DFT results

TaSe2 (P63/mmc) by r2SCAN -> volume 25.7 Å³/atom [experiment: volume 21.58 Å³/atom (diffraction)]
ZrTaN (P4/nmm, tetragonal) by PBEsol -> volume 14.5 Å³/atom
V5Ir (Cmmm) by SG4 -> volume 13.1 Å³/atom
Na2ZnGeS3Te (Cm) by r2SCAN -> density 3.518 g/cm³, mean distance to the nearest neighbour 2.425 Å, lattice constant a 7.750 Å, lattice constant b 7.612 Å, lattice constant c 6.923 Å, β of the conventional cell 109.5 °
Sc4ZrRh (P4/mmm) by PBEsol+SOC (remark: doubtful: it includes the strain energy of another functional's geometry) -> formation energy -0.29 eV/atom
zinc silicon arsenide (R3m, rhombohedral), P = 6 GPa by HSE06 (remark: without LO-TO splitting) -> highest zone-center phonon 485 cm-1
Al4GaP5 (I-4m2, tetragonal) by MACE-MPA-0 (machine-learned potential) -> volume 20.7 Å³/atom
MoWTa2 (P4mm, tetragonal) by LDA -> volume 16.1 Å³/atom
alpha-VSr2O4, (001) biaxial strain, ε = +3% by PBEsol+DMFT -> largest lasting moment of a d shell in the paramagnet 0.770 μB, largest instantaneous moment of a d shell 1.567 μB, mass enhancement of the quasiparticles 2.246
rock-salt strontium oxide (Fm-3m, cubic), (001) biaxial strain, ε = -0.8% by r2SCAN -> density 5.069 g/cm³, mean distance to the nearest neighbour 2.559 Å, shortest distance from O to its first shell of neighbours 2.559 Å, longest distance from O to its first shell of neighbours 2.591 Å, strain normal to the (001) plane 0.434 % [experiment: unstrained SrO (rock salt, Fm-3m): density 4.99 g/cm³ (300 K, X-ray density)]
In3CdRh2 (Fmmm, orthorhombic) by HSE06 -> bulk modulus 106 GPa
ZrSrN2 (R-3m, rhombohedral) by HSE06 -> computed band gap 1.15 eV
yttrium niobate (Cmcm, orthorhombic) by HISS -> computed band gap 6.67 eV [experiment: YNbO4 (C2/c): band gap 4.1 eV]
ZnHgMgS3 (Pmm2, orthorhombic) by LDA (remark: doubtful: it includes the strain energy of another functional's geometry) -> formation energy -0.86 eV/atom
Ga2PSb (R3m), on the lattice of In2PSb by HSE06 -> computed band gap 0.00 eV
LaGe2TaO8 (I-4m2, tetragonal) by r2SCAN -> electron effective mass 2.20 m_e